Simulation summary

- InScNAs (P3m1): PET-OMAD-S (machine-learned potential) Hill-averaged shear modulus GH 16.14 GPa, aggregate Young's modulus Y (VRH) 45.49 GPa, elastic stiffness constant C11 120.7 GPa, elastic stiffness constant C12 68.58 GPa, elastic stiffness constant C13 60.15 GPa, elastic stiffness constant C33 130.2 GPa
- TiWAl2 (#65): MS2 electronic density of states near the Fermi level (within about 0.2 eV) 0.539 states/eV per atom, average vF 4.378 10⁵ m/s
- Cs2PNO6 (#6), under biaxial strain of +2% in the (100) plane: DFT-PBEsol strain-induced change in total energy 0.436 meV per atom, mean in-plane stress (negative in compression) 0.193 GPa
- LiAg2Sn (#131): DFT (r2SCAN) formation enthalpy -0.09 eV per atom
- NiAs (Fm-3m): revPBE average volume per atom 15.2 Å³ per atom [experiment: NiAs (P63/mmc): volume = 14.07 Å³/atom (diffraction)]
- PbZnS2 (#115): DFT-PBEsol calculated minimum direct energy gap 1.504 eV
- Li3Fe2NiO6 (#12): DFT (r2SCAN) calculated E_CBM − E_VBM over the mesh k-points only (may exceed the true Eg, taken as 0 if below 0.1 eV) 0.00 eV
- InScAsCl (#160), constrained to the InGaAsCl lattice: optB88-vdW (remark: doubtful) electron band mass 0.57 m0
- bcc elemental iron (#229): DFT (r2SCAN) average volume per atom 11.7 Å³ per atom [experiment: volume = 11.78 Å³/atom (298 K, diffraction)]
- Fe2Co6NiSi3 (#139): DFT-PBEsol electronic density of states near the Fermi level (within about 0.4 eV) 0.903 states/eV per atom, degree of spin polarisation around EF -46.01 %, largest single-site spin moment (m_max) 2.699 Bohr magnetons
- Ti3W9Al4 (C2): MACE-MPA-0 (machine-learned potential) incompressibility 228 GPa
- MnFe2Co2 (#69), under biaxial strain of -1% in the (001) plane: DFT-PBE a-axis length 2.764 Å, lattice constant b 3.962 Å, c-axis lattice parameter 20.21 Å, ρ_calc 8.537 g/cm3, mean NN distance 2.415 Å, minimum first-shell distance around Mn 2.415 Å
- Sn3MgO4, atomically thin sheet: hybrid DFT (HSE06) (remark: doubtful) ionization energy 5.29 eV
- Hf2TaC2N (#164): MACE-MPA-0 (machine-learned potential) formation enthalpy -1.22 eV per atom
- ScInO3 (#194), +3% (10-10) biaxial strain, out-of-plane dimension fixed: DFT-PBEsol calculated minimum direct energy gap 1.998 eV
- Li2SbNbO6 (R-3): DFT-PBEsol average volume per atom 10.6 Å³ per atom
- PbMg2S2Se (#156): DFT-PBE average volume per atom 28.3 Å³ per atom
- 3R delafossite YCuO2, [0001] axis strained uniaxially by +1%: DFT-PBE strain-induced change in total energy 1.002 meV per atom, uniaxial stress (tension positive) 2.037 GPa
- platinum(IV) selenide (PtSe2), atomically thin sheet, in-plane uniaxial ε = -2.4%, ⊥ shortest lattice translation: GFN1-xTB (tight binding) direction-averaged hole mass mh (harmonic mean) 1.534 m0, strain-induced change in total energy 3.329 meV per atom, uniaxial stress as force per unit width (positive for tension) -1.107 N/m
- SnSi2O6 (C2): hybrid DFT (HSE06) calculated energy gap 5.22 eV
- In5P2As2Sb (#119): revPBE (remark: doubtful: the gap is so narrow that the bands may be crossed or inverted) calculated minimum direct energy gap 0.025 eV
- SnGe2Si3N8 (Pm), at 10 GPa: DFT (LDA) electron band mass 0.46 m0
- WC-type vanadium(III) nitride: GFN1-xTB (tight binding) average volume per atom 7.8 Å³ per atom [experiment: VN (Fm-3m): volume = 8.82 Å³/atom (293 K, diffraction)]
- CuAu-ordered GaAlN2, [001] axis strained uniaxially by -1%: hybrid DFT (HSE06) calculated energy gap 4.17 eV